Experimentally, unstrained PbO (Pbcm) has a volume of 19.30 Å³/atom (diffraction). According to LDA, β-lead(II) oxide (-0.5% (100) biaxial strain) has a cell volume per atom of 18 Å³ per atom.
At the HISS level, fluorite-type nickel disilicide (+2.25% (110) biaxial strain, out-of-plane dimension fixed) shows a density of states within about 0.2 eV of the Fermi energy of 0.227 states/eV per atom, a mean carrier speed at the Fermi energy of 7.988 10⁵ m/s, an E_strain of 14.13 meV atom⁻¹ and a mean in-plane stress σ∥ (positive = tensile) of 7.979 GPa.
According to GGA-PBEsol, WNbSiGe in Pmm2, no. 25 has a bulk resistivity at room temperature of 27 μΩ·cm.
At the N12 level, Ga3AlP3As in R3m, no. 160 shows a theoretical direct gap Eg,dir of 1.595 eV.
At the GGA-PBEsol level, MgZrTiO5 in Cmc21 shows a static relative permittivity of 22.
At the rigid-ion Morse (force field) level, rutile-type zirconia (at 6 GPa) shows a lowest optical-branch frequency at the BZ center (negative for an imaginary mode) of 119.5 cm⁻¹.
According to HSE06, AuAg3 in I4/mmm, no. 139 (-2% (001) biaxial strain) has a lowest optical-branch frequency at the BZ center (negative for an imaginary mode) of 86.44 cm⁻¹.
At the HSE06 level, Cu2ZnSiSSe3 in Cm, no. 8 (+0.8% (001) biaxial strain) shows a lattice constant a of 7.762 Å, a unit cell dimension b of 7.829 Å, a c lattice constant of 6.685 Å, a crystallographic density Dx of 4.891 g/cm^3, an average nearest-neighbour interatomic distance of 2.278 Å and a distance from selenium to the closest atom in its first coordination shell of 2.295 Å.
At the TASK level, WCo in Pmma, no. 51 shows a density of states within about 0.2 eV of the Fermi energy of 0.799 states/eV per atom and a mean carrier speed at the Fermi energy of 4.112 10⁵ m/s.
At the GGA-PBEsol level, InAl4P5 in Cm shows a cell volume per atom of 21 Å³ per atom.
At the TM level, CaLaAgSeTe2 in Cmcm, no. 63 shows a cell volume per atom of 28 Å³ per atom.
According to TASK, AgLi2LaP2 in P-3m1, no. 164 (-3% [0001] uniaxial strain) has a theoretical band gap of 1.1 eV.
According to r2SCAN+SOC, Pd2CdZn6 in P-62m has a formation enthalpy of -0.2 eV atom⁻¹.
According to vdW-DF2, HgInCl in F-43m, no. 216 has a lowest optical-branch frequency at the BZ center (negative for an imaginary mode) of 50.89 cm⁻¹.
According to r²SCAN, Li2KI3 in P-4m2, no. 115 (at 4 GPa) has a cell volume per atom of 29 Å³ per atom.
According to LDA, Sr6AsN in C2/m, no. 12 has a lowest optical-branch frequency at the BZ center (negative for an imaginary mode) of 53.32 cm⁻¹.